compound, space group, case, theory, remark, result, experiment
YCu3AgZn2, Fmm2, -, AM05, doubtful: it includes the strain energy of another functional's geometry, formation energy referenced to the I4/mmm phases of YCu4Zn2 and YAg4Zn2 19.14 meV/atom, -
KAsF4, C2, (001)-plane biaxial strain: -0.75%, G0W0+BSE, -, binding energy E_bind of the lowest momentum-direct exciton 2.212 eV; energy of the lowest optically active exciton 6.352 eV; BSE refractive index at 589 nm 1.511, -
Ag3VTe4, P-43m, -, HSE, -, atomic volume 34.3 Å³/atom, -
CaLaAuCu, F-43m, -, r2SCAN-L, -, atomic volume 24.4 Å³/atom, -
Hf3SSeTe4, P3m1, -, DFT-LDA, doubtful: it includes the strain energy of another functional's geometry, formation energy -0.99 eV atom⁻¹, -
Ba2CaH6, P-3m1, -, HSE, -, calculated energy gap 3.07 eV, -
KSr2O6I, R-3, (11-20)-plane biaxial strain: +1.5%, HSE, "doubtful: the cells may differ in a second way, such as a distortion that only some of them made, so their differences needn't come from the stated change", calculated energy gap 4.56 eV, -
RuCoGa2, P4/mmm, -, PET-OMat-S (machine-learned potential), without LO-TO splitting, highest Γ-point phonon frequency 270 cm^-1, -
aluminium diboride, P6/mmm, -, rVV10, -, average DOS within approximately ±0.2 eV of the Fermi level 0.127 states/eV per atom, -
2H-ScCuO2, P63/mmc, -, HSE, -, calculated minimum direct band gap 3.898 eV, "ScCuO2 (3-layer polytype, R-3m): optical gap = 3.88 eV (powder, UV-vis absorption spectra)"
ordered CaAl0.5Ga0.5TaO5, C2, -, HISS+SOC, -, calculated minimum direct band gap 6.274 eV, -
ordered Rb0.5Li0.5Br, Immm, +0.75% strain applied along the [100] axis, r²SCAN, -, "lowest zone-centre optic mode frequency (negative when imaginary) 27.06 cm^-1; orientationally averaged electronic relative permittivity εr,∞ 2.599; directionally averaged long-wavelength refractive index 1.612", -